Calculated properties

AgIr7 [P4/mmm], -0.5% biaxial strain in the (110) plane by GGA-PBEsol -> volume 14.3 Å3/atom
Pb3S2Se [Immm] by PET-OMAD-S (machine-learned potential) -> volume 26.6 Å3/atom
PbNiCa [No. 129] by r²SCAN -> volume 23.3 Å3/atom
InNi2Zn [No. 123] by HSEsol -> volume 13.1 Å3/atom
NiTiSrAs2 [No. 119] by GGA-PBEsol -> volume 19.5 Å3/atom
IrCdRbI4Cl2 [No. 5] by PET-MAD-S 1.6 (machine-learned potential) -> volume 37.3 Å3/atom
InZn2KSe4 [No. 23] by PET-OMat-S+D3(BJ) (machine-learned potential) -> volume 27.1 Å3/atom
NbCaNO2 [No. 99] by GGA-PBEsol -> volume 13.4 Å3/atom
InPtPdTi [No. 216] by HISS+SOC -> volume 16.2 Å3/atom
Ga4BAs5 [No. 119] by GFN1-xTB (tight binding) -> volume 21.6 Å3/atom
CuIrMg4 [No. 97], external pressure of 10 GPa by GGA-PBEsol -> volume 16.0 Å3/atom
SnHgCu2STe3 [No. 8], external pressure of 3 GPa by PET-OMat-S (machine-learned potential) -> volume 27.0 Å3/atom
ZnFeLu2O6 [No. 148] by MACE-MPA-0 (machine-learned potential) -> volume 11.8 Å3/atom
Ca4GeAs [No. 123] by BEEF-vdW -> volume 30.2 Å3/atom
PbSnSi2O8 [No. 65] by GGA-PBEsol -> volume 10.3 Å3/atom
Ga5InSb6 [No. 156] by GGA-PBEsol -> volume 29.5 Å3/atom
monoclinic gallium oxide, ε_biax = +1% in the (001) plane by GGA-PBEsol -> volume 10.7 Å3/atom; vs observed: unstrained Ga2O3 (C2/m): volume = 10.44 Å³/atom (273 K, diffraction)
KCsSe6At2 [No. 146] by PET-MAD-S 1.6 (machine-learned potential) -> volume 48.0 Å3/atom
zinc-blende SiGe [F-43m], +2.25% uniaxial strain along [110] by GFN1-xTB (tight binding) -> volume 23.4 Å3/atom
Ag2S3 [No. 43] by r²SCAN -> volume 23.6 Å3/atom
InGaSrS4 [No. 125] by MACE-MPA-0 (machine-learned potential) -> volume 25.7 Å3/atom
AlGaBAs3 [No. 156], external pressure of 5 GPa by WC -> volume 18.8 Å3/atom
Ga2MgSe2Te2 [No. 5], ε_biax = +2% in the (100) plane by r2SCAN+D3(BJ) -> volume 29.0 Å3/atom
Ga5InP6 [No. 156] by PET-OMat-S+D3(BJ) (machine-learned potential) -> volume 21.1 Å3/atom